| crystal | space group | case | theory | remark | result | measured |
|---|---|---|---|---|---|---|
| alpha-CuInSe2 | - | (110) facet, 8.3 Å slab | PBE | - | average nearest-neighbor distance 2.440 Å; slab thickness d between the centres of the outermost atoms 6.727 Å; shortest interatomic contact 2.338 Å | - |
| ThWB4 | #65 | molybdenum substitutional on tungsten, 1 out of 4 | PBEsol | - | energy of substitution -0.22 eV | - |
| Sn4P3 | R-3m | (10-11) surface, 3.5 Å film | PBE | doubtful | density of states N(E) averaged over approximately EF ± 0.2 eV 0.297 states/eV per atom | - |
| Sc2SeTe2 | #160 | - | LDA | - | calculated energy band gap 0.37 eV | - |
| Ti5C2N3 | R-3m | - | GFN1-xTB (tight binding) | - | arithmetic mean of the Voigt and Reuss shear moduli 116.6 GPa; E_VRH 302.5 GPa; second-order elastic constant C11 409.6 GPa; second-order elastic constant C12 170.3 GPa; second-order elastic constant C13 167.3 GPa; second-order elastic constant C33 412.1 GPa | TiC0.40N0.60 (rocksalt (B1), Fm-3m): shear modulus = 200 GPa (ceramic, 300 K, surface Brillouin scattering), Young's modulus = 473 GPa (ceramic, 296 K, surface Brillouin scattering) |
| Cs2PbCdCl6 | #123 | - | PBE | - | cell parameter a 7.772 Å; cell parameter along the c axis 5.598 Å; density 3.920 g cm⁻³; average nearest-neighbor distance 2.931 Å; mean Cl–neighbor distance (2 nearest neighbors) 2.765 Å | - |
| FePb2TaO6 | Fm-3m | Zr substituting for Fe, 1 in 4 | PBEsol | - | cell parameter a 8.043 Å; avg. dopant–NN distance (6 neighbors) 2.049 Å; relative change in volume per atom 2.466 % | - |
| ordered KBr0.5Cl0.5 | #123 | neutral chlorine on the bromine site, 32-atom cell, chemical potentials of the pure elements | LDA | doubtful: it includes the strain energy of another functional's geometry | formation enthalpy -0.20 eV | - |
| AlGaAs2 | P3m1 | (11-20) surface, 8.0 Å film | PBEsol | - | average nearest-neighbor distance 2.434 Å; slab thickness d between the centres of the outermost atoms 6.480 Å; shortest interatomic contact 2.412 Å | - |
| marcasite-type FeSe2 | #58 | (010) facet, 17.4 Å slab | r2SCAN | doubtful | surface energy per unit area 1.11 J/m² | - |
| Rh3Al | #194 | (0001) facet, 6.5 Å slab | PBEsol | - | density of states N(E) averaged over approximately EF ± 0.2 eV 1.335 states/eV per atom | - |
| FeB | #63 | (001) facet, 8.9 Å slab | PBEsol | - | work function 5.12 eV | FeB (Pnma): work function = 3.6 eV |